DFT results

r2SCAN predicts that the N_{O} defect (next to 3 Mg and 1 Zn) in orthorhombic ordered Mg0.4Zn0.6O in Imm2, no. 44 (20% N doping) (remark: doubtful) has a highest spin magnetic moment among all atomic sites of 0.591 μB.
PBE predicts that the (010) surface of WMoGe2Si2 in Cm (4.9 Å film) has a density of electronic states g(E) within roughly 0.2 eV on either side of the Fermi level of 0.678 states/eV per atom.
EAM (force field) gives monoclinic AgAl3Cu4Pt2 in Cm, no. 8 (remark: doubtful: it relaxed to a cell whose proportions differ from the given one's by over 8%) a lowest ω_opt(Γ) (< 0 if imaginary) of -36.71 cm-1.
Measurements on undoped HfSe2 (P-3m1) find a band gap of 1.1 eV. SCAN predicts that the P_{Se} defect in 1T-HfSe2 (1 out of 18) has a theoretical largest energy gap near the Fermi level of 0.518 eV and a theoretical E_gap (HOMO-LUMO) of 0.000 eV.
PBEsol gives Heusler Fe2SnTi (remark: doubtful) a density of electronic states g(E) within roughly 0.2 eV on either side of the Fermi level of 0.132 states/eV per atom.
r2SCAN gives the (100) surface of PtNiSi2 in Pmn21 (7.0 Å film) a mean nearest-neighbour (NN) spacing of 2.301 Å, a geometric slab thickness excluding atomic radii of 5.239 Å and a closest atom–atom distance of 2.224 Å.
PBE gives a neutral Se-on-Te antisite (site 1 of 3) in Pt3Te5Se in R3 (36-atom cell, from the pure elements) a formation enthalpy of 0.07 eV.
PBE gives the F_{O} defect in rhombohedral CHfOZr in R3m, no. 160 (1 out of 7) a density of electronic states g(E) within roughly 0.4 eV on either side of the Fermi level of 0.309 states/eV per atom.
PBEsol+D3(BJ) predicts that Si substituting for As (site 3 of 8) in As4P in Cm (1 in 24) (remark: doubtful: it includes the strain energy of another functional's geometry) has a ΔE_sub of 0.05 eV.
r2SCAN+rVV10 gives the Si_{Al} defect in cubic AlV3 in Pm-3n, no. 223 (1 out of 8) a net spin magnetic moment per cell of 12.76 μB and a highest spin magnetic moment among all atomic sites of 0.515 μB.
PBE gives orthorhombic AlNbO4(010) surface in Pbcn, no. 60 (5.6 Å thick) a theoretical band-gap energy of 3.88 eV.
PBE predicts that MnP-type GePd(010) surface (3.6 Å thick) has a density of electronic states g(E) within roughly 0.4 eV on either side of the Fermi level of 0.512 states/eV per atom.
vdW-DF-cx predicts that the Pb_{In} defect in hexagonal InTe in P63/mmc, no. 194 (-1.2% biaxial strain in the (0001) plane, 1/16 doping) (remark: doubtful: the moment doesn't fit the electron count, so bands are partly filled on this k-mesh) has a theoretical E_gap (HOMO-LUMO) of 0.000 eV.
PBE predicts that the Al_{C}[0] defect in antiperovskite AlCSc3 in Pm-3m, no. 221 (40 atoms per supercell, pure elements as reference) has a formation enthalpy of 6.19 eV.
PBEsol predicts that rhombohedral RuW in R-3m, no. 166 has a density of electronic states g(E) within roughly 0.2 eV on either side of the Fermi level of 0.930 states/eV per atom and an average vF of 5.645 10⁵ m/s.
PBEsol gives trigonal Cd2MgS4Zn(11-20) surface in P3m1, no. 156 (10.0 Å thick) a mean nearest-neighbour (NN) spacing of 2.392 Å, a geometric slab thickness excluding atomic radii of 8.628 Å and a closest atom–atom distance of 2.244 Å.
TPSS predicts that the V_{S}[0] defect (site 4 of 4) in monoclinic Cd3Mg3S4Se2 in Cm, no. 8 (36 atoms per supercell, pure elements as reference) (remark: doubtful: it includes the strain energy of another functional's geometry) has a formation enthalpy of 2.48 eV.
r2SCAN gives orthorhombic HfSi8Ti2Zr in Amm2, no. 38 a lattice parameter a of 7.217 Å, a b-axis lattice constant of 3.599 Å and a cell parameter along the c axis of 14.17 Å.
Stillinger-Weber (force field) gives trigonal SSe2TeZn4 in P3m1, no. 156 a volume per atom of 23.7 A^3/atom.
revPBE predicts that the Ge_{As} defect (next to 4 Al) in orthorhombic Al7As4GaP4 in Pmm2, no. 25 (12.5% Ge doping) has a theoretical largest energy gap near the Fermi level of 1.070 eV and a theoretical E_gap (HOMO-LUMO) of 0.000 eV.
PBEsol predicts that Ti4AlN5 in R-3m has a density of electronic states g(E) within roughly 0.4 eV on either side of the Fermi level of 0.320 states/eV per atom.
r2SCAN gives the Nb_{Ta} defect in lacunar spinel GaSe8Ta4 (25% Nb doping) (remark: doubtful) a density of electronic states g(E) within roughly 0.4 eV on either side of the Fermi level of 0.369 states/eV per atom.
HSE06+D3(BJ) gives monoclinic AlAs12Ga2In9 in Cm, no. 8 (remark: doubtful: it includes the strain energy of another functional's geometry) an energy of mixing ΔE_mix (reference states: In3AlAs4 and In3GaAs4, both in space group R3m) of 0.524 meV atom⁻¹.
PBEsol predicts that the Mo_{Ti} defect (site 1 of 2) in orthorhombic CHfN2Ti2 in Imm2, no. 44 (1 out of 10) has a density of electronic states g(E) within roughly 0.4 eV on either side of the Fermi level of 0.334 states/eV per atom.